First-principles data

r²SCANh run on BiNbO4 (space group Pnna) finished: ΔH_f = -2.30 eV per atom
r2SCAN meta-GGA run on BaTm2ZnO5 (space group Pnma, No. 62) finished: optical dielectric constant = 4.18
HSEsol run on CrB (space group Cmcm) finished: volume = 8.2 Å³ per atom [experiment: volume = 8.50 Å³/atom (diffraction)]
DFT-LDA run on sodium bromate (NaBrO3) (space group P2_13, No. 198) finished: elastic stiffness constant C33 = 77.7 GPa, elastic stiffness constant C44 = 20.4 GPa, elastic stiffness constant C66 = 20.4 GPa [experiment: C44 = 15 GPa (cubic, single crystal, 298 K)]
G0W0@HSE06 run on monoclinic tungsten trioxide (space group P2_1/c, No. 14), r²SCAN-relaxed geometry finished: calculated lowest direct bandgap = 3.42 eV [experiment: smallest direct gap = 3.5 eV (direct optical gap, photoelectrochemical)]
vdW-DF2 run on AlB2-type manganese diboride (space group P6/mmm, No. 191) finished: spin magnetic moment of Mn = 2.32 μB [experiment: ordered moment = 2.6 μB (for Mn, 77 K)]
LAK run on dimorphite (tetraarsenic trisulfide) (remark: from a calculation that gave no moduli) finished: elastic stiffness constant C11 = 12.9 GPa, elastic stiffness constant C12 = 7.2 GPa, elastic stiffness constant C13 = 8.5 GPa, elastic stiffness constant C33 = 8.5 GPa, elastic stiffness constant C44 = 6.8 GPa, elastic stiffness constant C66 = 6.3 GPa
PBE+U run on triclinic copper tungstate (space group P-1, No. 2) finished: length of lattice vector a = 4.887 angstrom, length of lattice vector b = 4.936 angstrom, c-axis length = 6.100 angstrom, angle between the b and c axes = 86.34 °, lattice parameter β = 78.94 °, γ = 85.01 ° [experiment: a = 4.709, b = 5.845, c = 4.884 Å (triclinic cuproscheelite, powder x-ray diffraction, on the paper's own axes)]